Computed values

Calculations on SrRuP2O8 (space group No. 12) with mBJ yield a largest single-site spin moment (m_max) of 1.545 Bohr magnetons.

Calculations on Ba2TbNbO6(100) surface (space group No. 87) (film 5.9 angstroms in thickness) with DFT (PBEsol) yield a largest single-site spin moment (m_max) of 5.708 Bohr magnetons.

Calculations on HNiOCl (space group No. 160) with DFT (r2SCAN) yield a largest single-site spin moment (m_max) of 1.655 Bohr magnetons.

Calculations on FeCo2B (space group No. 62) with HISS (remark: doubtful: the cells may be in different spin or electronic states, so their differences needn't come from the stated change) yield a largest single-site spin moment (m_max) of 3.066 Bohr magnetons.

With DFT-LDA, we obtain for In6ReO12 (space group No. 148) a largest single-site spin moment (m_max) of 0.570 Bohr magnetons.

Calculations on NaRuBi2O6 (space group No. 14) with DFT (r2SCAN) (remark: not the ground state) yield a largest single-site spin moment (m_max) of 1.714 Bohr magnetons.

Calculations on VMoSe3Te (space group No. 44) with HSE06+D3(BJ) yield a largest single-site spin moment (m_max) of 1.313 Bohr magnetons.

As measured, CrSbS3 (Pnma) has an ordered moment of 2.37 μB (for Cr, neutron powder diffraction). Calculations on chromium antimony trisulfide (space group No. 62) with DFT (PBEsol) yield a largest single-site spin moment (m_max) of 2.712 Bohr magnetons.